Simulation summary

PBE gives Ni₂FeMn in Pmmm ((100) biaxial strain, ε∥ = +2%, ε⊥ = 0) an average distance from each atom to its closest neighbor of 2.558 angstrom, a shortest center-to-vertex distance in the Mn coordination polyhedron of 2.582 angstrom and a maximum first-shell bond length around manganese of 2.681 angstrom.
PBEsol gives HfSnS4 in Pc an average of the 7 shortest interatomic distances from the Hf site of 2.595 angstrom.
PBE gives Si₂CN₄ in Aea2 (under biaxial strain of +2% in the (001) plane) (remark: doubtful) a direction-averaged hole mass mh (harmonic mean) of 1.797 m₀.
vdW-DF gives LuLa₃O₆ in Pm a computed bandgap energy of 3.89 eV.
HSE06@PBE gives Bi₂Cd₂S₄IBr in Cm (under biaxial strain of +3.6% in the (001) plane) a computed bandgap energy of 2.35 eV.
PBE gives Hg₂Cd in P6/mmm (remark: without LO-TO splitting) a maximum zone-center phonon frequency (no LO-TO splitting) of 66 cm⁻¹.
MACE-MPA-0 (machine-learned potential) predicts that AlScYN₃ in I4mm (remark: without LO-TO splitting) has a maximum zone-center phonon frequency (no LO-TO splitting) of 686 cm⁻¹.
r²SCAN+D3(BJ) predicts that W₃TaS₈ in Pmm2 (under biaxial strain of -2% in the (010) plane) has a computed bandgap energy of 0.00 eV.
PBEsol gives YInN2 in Cm (+3.6% biaxial strain in the (010) plane, other dimensions held) a direction-averaged hole mass mh (harmonic mean) of 0.554 m₀ and a half-trace of the in-plane stress tensor (compression negative) of 12.21 GPa.
HSE06@PBE predicts that Cd₂MgSeTe₂ in Cm (uniaxial [010] strain of +3%, laterally clamped) has a computed bandgap energy of 1.75 eV.
PBEsol gives Er2CH2 in I-4m2 a formation energy from the elements of -0.12 eV per atom.
PBEsol predicts that AlIn₃P₃As in Aem2 (uniaxial [010] strain of +1%, laterally clamped) has a computed bandgap energy of 0.83 eV.
Experimentally, Ta2NiS5 (Cmcm) has a band gap of 0.3 eV (single crystal, 15 K, electronic Raman scattering). LDA predicts that Ta2NiS5 in Cmcm has a computed bandgap energy of 0.00 eV.
PBE predicts that BiNi₂Br in R3̄m (under 2 GPa pressure) has a mean density of states in a window of roughly ±0.2 eV centred on EF of 0.683 states/eV per atom and a mean Fermi speed of 3.494 10⁵ m/s.
PBEsol predicts that CoIrRhTa in Pmmm has a mean density of states in a window of roughly ±0.2 eV centred on EF of 0.639 states/eV per atom and a mean Fermi speed of 3.953 10⁵ m/s.
LDA gives ZrF₄ in Ccce (under 6 GPa pressure) (remark: doubtful) a direction-averaged hole mass mh (harmonic mean) of 2.427 m₀.